We ran OFR2 on C$_4$HfNb$_2$Ta (#25) and found that its volume is 11 Å³ per atom.
We ran PBEsol on Al$_3$As$_2$P (#44) (biaxially strained by -3% in the (001) plane) and found that its volume is 21 Å³ per atom.
When Ag$_3$CaGa$_2$ (#65) (biaxially strained by -2% in the (001) plane) is calculated with r2SCAN-L, the volume is 19 Å³ per atom.
We ran HSEsol on Bi$_2$HfO$_6$Pb (#146) and found that its volume is 15 Å³ per atom.
We ran PET-OMAD-S (machine-learned potential) on AlCuMo$_2$ (#139) and found that its volume is 14 Å³ per atom.
When Mo$_2$NiPt$_3$ (#187) is calculated with PBEsol, the volume is 14 Å³ per atom.
When Zn5Cu4 (I4/mmm) is calculated with PBEsol, the volume is 12 Å³ per atom.
When pyrite O$_2$Ti is calculated with HSE06, the volume is 9 Å³ per atom. In experiments on O2Ti (P42/mnm), the volume is 10.40 Å³/atom (diffraction).
When BIn$_4$PSb$_4$ (#160) is calculated with PBEsol, the volume is 29 Å³ per atom.
We ran r2SCAN+rVV10 on Sr3CoO6 (C2/m) and found that its volume is 14 Å³ per atom.
When SnMo2S5Se (Cm) (-3% biaxial strain in the (001) plane) is calculated with rVV10, the volume is 20 Å³ per atom.
We ran r2SCAN on As$_2$CaOs$_2$ (#139) and found that its volume is 18 Å³ per atom.